Pt2B (space group No. 58); PBEsol; N(E) within ~0.2 eV of E_F: 0.242 states/eV per atom; G_H: 61.82 GPa; polycrystalline Young's modulus (Hill): 171.5 GPa; VRH Poisson's ratio: 0.387; polycrystalline P-wave velocity: 4.416 km s⁻¹; transverse wave speed c_T in a polycrystalline solid: 1.893 km s⁻¹
YPd2Al (space group No. 166); PBEsol; wavenumber of the lowest-lying optical phonon at the Brillouin zone centre (negative if imaginary): 126.9 cm⁻¹; phonon-limited basal-plane resistivity at 300 K: 9.779 uOhm cm; phonon-limited resistivity along the c axis at 300 K: 24.76 uOhm cm; electron-phonon coupling constant λ: 0.378; electron mean free path (EMFP) at 300 K: 8.388 nm
gamma-InSe (space group R3m), at 6 GPa; revM06; theoretical electronic band gap: 2.8 eV; vs measured: InSe (R3m) at ambient pressure: band gap 1.35 eV (at an unstated temperature, from exciton peaks in transmission)
AuAlTe2 (space group No. 122), cell parameters taken from AuGaTe2; r2SCAN; theoretical electronic band gap: 0.7 eV
Ba2MgB2O6 (space group R-3m); r2SCAN+D4; atomic volume: 12 Å3/atom; vs measured: volume 12.38 Å³/atom (diffraction)
2H-ScCuO2; PBEsol; atomic volume: 13 Å3/atom; vs measured: volume 12.79 Å³/atom (250 K, diffraction)
Rb2ZrCl6 (space group R-3), +3.6% biaxial strain in the (11-20) plane; PET-MAD-S 1.6+D3(BJ) (machine-learned potential) (remark: without LO-TO splitting); maximum zone-center phonon frequency (no LO-TO splitting): 326 cm⁻¹
ZrNbC2 (space group No. 160); HSE06; atomic volume: 12 Å3/atom